DFT results

formula & symmetry & system & theory & result & experiment \\
\hline
cubic perovskite potassium tantalate(100) surface & - & - & DFT-r2SCAN & specific surface energy 0.91 J m-2 & - \\
Pt$_{10}$Bi$_7$O$_{24}$ & P1 & - & DFT-r2SCAN & modulus of rigidity (G) 47 GPa; modulus of elasticity 125 GPa & - \\
GaInO$_3$ & R$\bar{3}$ & carriers: electrons & full matrix elements in PBEsol, on HSE06's bands & μ$_n$ computed using full matrix elements 450 cm²/Vs & - \\
GaSc$_5$S$_4$ & I4/m & - & DFT-r2SCAN & minimum over directions of the phonon-limited resistivity ρ at 300 K (r2SCAN, with SOC correction if any) 23.67 μΩ cm & - \\
lead molybdate & P2$_1$/c & - & r²SCAN+U & mean atomic volume 14.0 Å^3/atom & PbMoO4 (I41/a): volume 14.88 Å³/atom (diffraction) \\
SnSb2Te & R3m & - & DFT-HSE06 & theoretical band gap E$_g$ 0.00 eV & - \\
α-nickel(II) sulfide & - & temperature: 300 & Boltzmann equation in r²SCAN & average frequency-normalised phonon linewidth at 300 K (Boltzmann transport, r2SCAN) 2.85 %; fractional contribution of intermode tunnelling to κ$_{ph}$ at T = 300 K from the phonon Boltzmann equation in r2SCAN 2.40 % & - \\
Bi$_2$Ti$_6$K & P4/mmm & - & DFT-r2SCAN & root-mean-square band velocity at E$_F$ 2.20 10⁵ m/s; plasma energy along the a direction 2.09 eV; ω$_p$ (E ∥ b) 2.09 eV; ħω_p,c 1.89 eV & - \\
Nb$_2$Ta$_2$SnTi$_3$Al$_4$O$_{24}$ & Pm & - & DFT-r2SCAN & net magnetic moment μ 0.00 μB/atom & - \\
Mn$_2$Li$_2$N$_3$(20$\bar{1}$) surface & C2/m & - & DFT-r2SCAN & vacuum work function 2.86 eV & - \\
CoSnTa2O8 & C2/c & - & r²SCAN+U & lowest optical phonon frequency at Γ 78 cm⁻¹ & - \\
barium indium niobate & P4mm & - & r²SCAN+rVV10 & D$_{calc}$ 6.71 g/cm3; E$_{hull}$ (compound itself excluded from the hull) 19 meV atom⁻¹; cohesive energy 6.06 eV per atom & - \\
Ta$_2$SrSi$_4$O$_{14}$ & Amm2 & - & DFT-r2SCAN & ε$_{elec}$ from r2SCAN 2.77 & - \\
In$_3$SeS$_3$ & R$\bar{3}$m & - & r²SCAN+rVV10, for the best-conducting or the mean polarisation & threshold energy for interband transitions to give ε″ = 1 (most conductive or averaged polarisation) 1.22 eV & - \\
InPt$_2$SbSe$_2$ & P2$_1$ & - & DFT-r2SCAN & K$_0$ 112 GPa & - \\
NiMg$_2$O$_3$ & P$\bar{3}$m1 & - & r²SCAN+U & D$_{calc}$ 4.65 g/cm3; E$_{hull}$ (compound itself excluded from the hull) 12 meV atom⁻¹ & - \\
Ni$_4$Co$_3$Fe & I4/mmm & - & phonons alone in PBEsol, with the spins held in order, at 300 K & electron-phonon resistivity ρ$_e$-ph at T = 300 K 2.04 μΩ cm; electron mean free path due to electron-phonon scattering at 300 K 66.8 nm & - \\
TaAgI$_6$ & R$\bar{3}$ & element: Ag & r²SCAN+rVV10, harmonic & r2SCAN frequency of the lowest optical mode at Γ (negative values denote imaginary frequencies) 27 cm⁻¹; maximum Γ-point phonon frequency ω$_{max}$ (r²SCAN, no non-analytic term correction) 166 cm⁻¹; r2SCAN minimum phonon frequency ω$_{min}$ over cell-doubling modes (< 0 if imaginary) 22 cm⁻¹; largest imaginary phonon frequency (r2SCAN, given as negative, 0 if none) 0 cm⁻¹; max. phonon freq. (r2SCAN) 182 cm⁻¹; mean phonon wavenumber at the r²SCAN level 84 cm⁻¹ & - \\
PbAc$_2$Se & P4/mmm & - & r²SCAN with the coupling to phonons & Sommerfeld constant γ from r2SCAN 1.99 mJ/(mol K²) & - \\
Bi$_5$AgTe$_2$ & R3m & - & r²SCAN+rVV10 & net magnetic moment μ 0.00 μB/atom & - \\
AlCaSiO$_3$N & Pnma & - & DFT-r2SCAN & mean atomic volume 9.2 Å^3/atom & - \\
Ti3P2Se & P63/mmc & - & DFT-r2SCAN & D$_{calc}$ 4.80 g/cm3; cohesive energy 5.16 eV per atom; DOS(E$_F$) 0.561 per eV per atom & - \\
CuCaO$_2$ & P4/mmm & - & r²SCAN+U+rVV10 & K$_0$ 140 GPa & bulk modulus 96 GPa \\
LiMg2AlS4 & I-4 & temperature: 300 & Boltzmann equation in the hybrid HSE06 & mean phonon thermal conductivity at 300 K from Boltzmann transport with the HSE06 hybrid functional 17.55 W m⁻¹ K⁻¹; smallest eigenvalue of κ$_{lat}$ (HSE06, phonon BTE, T = 300 K) 15.71 W m⁻¹ K⁻¹; ratio of maximum to minimum directional lattice thermal conductivity at 300 K from the Boltzmann transport equation with HSE06 1.18; avg. phonon linewidth/frequency (300 K, BTE, HSE06) 0.75 %; relative coherence contribution to the lattice thermal conductivity at 300 K (BTE, HSE06) 0.69 % & - \\